Computed values

HSE06 hybrid DFT predicts that Li2BeSnSe4 in I-4 (at 1.5 GPa) has a theoretical min. direct gap of 2.949 eV and a harmonic average of the effective mass of holes over crystal directions of 0.536 m_0.

HSE06 hybrid DFT predicts that Co₃Pd₅ in P2/m, monoclinic (remark: not the ground state; doubtful: it includes the strain energy of another functional's geometry) has a formation energy per atom of -0.3 eV atom⁻¹.

MACE-MPA-0 (machine-learned potential) predicts that Zn3SeTe2 in C222 (+1.5% biaxial strain in the (001) plane) has a strain energy of 2.402 meV atom⁻¹ and an average in-plane stress (σ_xx + σ_yy)/2 (tensile > 0) of 1.018 GPa.

MACE-MPA-0 (machine-learned potential) gives Sr₂In₆Cd in P3̄m1, trigonal a formation energy per atom of -0.3 eV atom⁻¹.

GAM predicts that HfRuRhIn in P4̄3m, cubic (-1.5% equibiaxial strain in (111)) has a strain energy of 10.26 meV atom⁻¹ and an average in-plane stress (σ_xx + σ_yy)/2 (tensile > 0) of -5.998 GPa.

DFT (PBEsol) gives Ta2Co3Al in P4/mmm a volume of 13 Å³ per atom.

r2SCAN meta-GGA predicts that Pb4SnSe3Te2 in R-3m has a volume of 31 Å³ per atom.

HSE06 hybrid DFT predicts that YAlPAs in Cm, monoclinic (with the lattice vectors of SbAlPAs) has a theoretical bandgap of 0.8 eV.

r2SCAN meta-GGA gives Au₄AgGa in Cmmm, orthorhombic (remark: doubtful) a b-axis length of 9.065 Å.

r2SCAN+rVV10 predicts that Hf2SnSSe5 in P3m1 (+2% biaxial strain in the (0001) plane) has a theoretical min. direct gap of 1.472 eV.

DFT (PBEsol) predicts that Sc₄Ag₂HgAl in R3̄m, rhombohedral has a formation energy per atom of -0.4 eV atom⁻¹.

r2SCAN meta-GGA gives TiZnPb₂ in P4/mmm, tetragonal a lowest optical phonon frequency at Γ (imaginary shown as negative) of -40.39 1/cm.

GLLB-SC gives Ca₂BiNbO₆ in C2/m, monoclinic (uniaxial [010] strain of -1%) a harmonic average of the effective mass of holes over crystal directions of 0.632 m_0.

SevenNet-0 (machine-learned potential) predicts that Ti₂Ta₂Nb₂C₃ in C2/m, monoclinic (uniaxial [100] strain of -0.75%) has a strain energy of 0.367 meV atom⁻¹ and an axial stress under uniaxial loading (tensile positive) of -1.115 GPa.

HSE06 hybrid DFT gives LaYO₃ in R3̄, rhombohedral (9 GPa) a theoretical bandgap of 5.6 eV.

r2SCAN meta-GGA gives HfWO₅ in C2/m, monoclinic (uniaxial [001] strain of +0.5%) a harmonic average of the effective mass of holes over crystal directions of 2.149 m_0, a strain energy of 0.156 meV atom⁻¹ and an axial stress under uniaxial loading (tensile positive) of 0.758 GPa.

PBEsol+D3(BJ) predicts that Ge2H6O2S in Cmcm (-0.75% uniaxial strain along [010]) has a conduction-band effective mass of 0.77 m_0.

mTASK gives Ti₆Y₂N in P3̄m1, trigonal a theoretical bandgap of 0.0 eV.

OFR2 predicts that B19 TiPt in Pmma (+2% biaxial strain in the (100) plane) has an electronic DOS in a window of about ±0.2 eV centered on the Fermi energy of 1.012 states/eV per atom and a Fermi velocity averaged over the Fermi surface of 2.998 10⁵ m/s.

DFT-LDA gives Cd₃Y₄Fe₂ in P2/m, monoclinic an electronic DOS in a window of about ±0.2 eV centered on the Fermi energy of 0.999 states/eV per atom, a spin polarisation near the Fermi level of -25.86 % and a largest on-site spin moment of 1.510 μB.

r2SCAN meta-GGA predicts that V₂SnO₆ in P3̄1m, trigonal (↑↓↑↓ spin stacking of (0001) planes) has a lattice constant a of 4.889 Å, a lattice constant c of 4.514 Å, a crystal density of 5.625 g/cm^3 and an average nearest-neighbor distance of 1.935 Å.

DFT (PBEsol) gives Al6N5Sb in R3 a formation energy per atom of -0.9 eV atom⁻¹.

r2SCAN+D3(BJ) gives C10H6Cl2N2S2 in P-1 (at 4 GPa) a lattice constant a of 5.690 Å, a b-axis length of 6.756 Å, a lattice constant c of 12.19 Å, a crystal density of 2.100 g/cm^3, an average nearest-neighbor distance of 1.298 Å and a shortest center-to-vertex distance in the N coordination polyhedron of 1.294 Å.

AM05 gives NaSrRhF₆ in P312, trigonal (remark: doubtful: it includes the strain energy of another functional's geometry) a formation energy per atom of -2.6 eV atom⁻¹.

DFT (PBEsol) predicts that SmIn₂O₄Cl in P4/mmm, tetragonal (with the lattice vectors of SmBi₂O₄Cl) has an electronic DOS in a window of about ±0.2 eV centered on the Fermi energy of 0.603 states/eV per atom, a spin polarisation near the Fermi level of 92.22 % and a largest on-site spin moment of 4.918 μB.

DFT (PBEsol) gives TmMn₂Ge₂ in I4/mmm, tetragonal (+1.5% equibiaxial strain in (110)) a lattice constant a of 3.897 Å, a lattice constant c of 10.85 Å, a crystal density of 8.555 g/cm^3, an average nearest-neighbor distance of 2.529 Å, a shortest center-to-vertex distance in the Mn coordination polyhedron of 2.406 Å and a longest center-to-vertex distance in the Mn coordination polyhedron of 2.406 Å. When unstrained TmMn2Ge2 (I4/mmm) is measured, a = 3.954, c = 10.823 Å (polycrystal, 300 K, powder X-ray diffraction).

DFT-LDA predicts that Al₂NbB₄ in Immm, orthorhombic has a theoretical bandgap of 0.0 eV.

HISS gives C₄H₆ in C2/m, monoclinic (-1.5% equibiaxial strain in (001)) (remark: doubtful) a harmonic average of the effective mass of holes over crystal directions of 1.190 m_0.

DFT (PBEsol) predicts that HfZr₂Pt₄Bi₄ in I4̄2m, tetragonal (strained +1.12% in shear between [100] and [001]) (remark: doubtful: the gap is so narrow that the bands may be crossed or inverted) has a theoretical bandgap of 0.1 eV.

HSE06 hybrid DFT gives KAgHgS₂ in C2/m, monoclinic (-1.5% equibiaxial strain in (010)) a lattice constant a of 15.60 Å, a b-axis length of 4.214 Å, a lattice constant c of 8.748 Å, a crystal density of 4.987 g/cm^3, an average nearest-neighbor distance of 2.614 Å and a shortest center-to-vertex distance in the Hg coordination polyhedron of 2.435 Å.

DFT-LDA predicts that Mg4Sn3 in Immm (at 1 GPa) has a volume of 22 Å³ per atom.

r2SCAN+rVV10 gives Sn3O4 in P21/c (+0.75% uniaxial strain along [001]) a longest center-to-vertex distance in the O coordination polyhedron of 2.116 Å and an avg. transverse strain ε_T of -0.303 %.